With DFT-r2SCAN, we obtain for Ti3N2O3 (Cm) a length of lattice vector a of 9.705 angstrom, a cell parameter along the b axis of 3.831 angstrom, a unit-cell edge length c of 9.844 angstrom, a density ρ of 3.986 g/cm3, a ⟨dNN⟩ of 1.936 angstrom and a conventional-cell β of 90.51 °.
Experiment gives unstrained C (diamond, Fd-3m) a = 3.57 Å and a density of 3.52 g/cm³ (natural). With DFT-PBE, we obtain for cubic C (carbon) (Fd-3m, no. 227) (+1.5% biaxial strain in the (111) plane) a length of lattice vector a of 3.608 angstrom, a density ρ of 3.399 g/cm3, a ⟨dNN⟩ of 1.546 angstrom, a shortest bond length from C to its first coordination sphere of 1.546 angstrom, a longest C–X distance (X = first-shell neighbor) of 1.567 angstrom and a lattice strain perpendicular to the (111) planes of -0.149 %.
Calculations on orthorhombic Ni7PdCoFe3 (Pmm2, no. 25) (-0.75% biaxial strain in the (001) plane) with DFT-PBEsol yield a length of lattice vector a of 3.500 angstrom, a cell parameter along the b axis of 3.540 angstrom, a unit-cell edge length c of 10.58 angstrom, a density ρ of 9.417 g/cm3, a ⟨dNN⟩ of 2.454 angstrom and a shortest bond length from Fe to its first coordination sphere of 2.433 angstrom.
When NaSb (P21/c) is measured, the density is 4.03 g/cm³ (X-ray). With DFT-PBEsol, we obtain for NaSb (P4/mmm) a length of lattice vector a of 3.237 angstrom, a unit-cell edge length c of 4.810 angstrom, a density ρ of 4.770 g/cm3 and a ⟨dNN⟩ of 3.237 angstrom.
Calculations on rhombohedral GeVCSn (R3m, no. 160) with rev-vdW-DF2 yield a length of lattice vector a of 3.142 angstrom, a unit-cell edge length c of 25.13 angstrom, a density ρ of 5.897 g/cm3 and a ⟨dNN⟩ of 2.190 angstrom.
When unstrained WSi2 (I4/mmm) is measured, the density is 9.8 g/cm³. When unstrained WSi2 (MoSi2 type, I4/mmm) is measured, a = 3.21 Å. Calculations on alpha-tungsten silicide (-2% biaxial strain in the (001) plane) with DFT-PBE yield a length of lattice vector a of 3.164 angstrom, a unit-cell edge length c of 7.927 angstrom, a density ρ of 10.05 g/cm3, a ⟨dNN⟩ of 2.595 angstrom, a shortest bond length from W to its first coordination sphere of 2.595 angstrom and a longest W–X distance (X = first-shell neighbor) of 2.648 angstrom.
With PBE+U, we obtain for hexagonal FeMnGd3C6 (P63/m, no. 176) a length of lattice vector a of 8.140 angstrom and a unit-cell edge length c of 5.031 angstrom.
Calculations on orthorhombic NiCo2RuSi8 (Pmmm, no. 47) (+1.5% biaxial strain in the (001) plane) with DFT-r2SCAN yield a length of lattice vector a of 3.809 angstrom, a cell parameter along the b axis of 5.648 angstrom, a unit-cell edge length c of 7.442 angstrom, a density ρ of 5.209 g/cm3, a ⟨dNN⟩ of 2.322 angstrom and a shortest bond length from Ru to its first coordination sphere of 2.428 angstrom.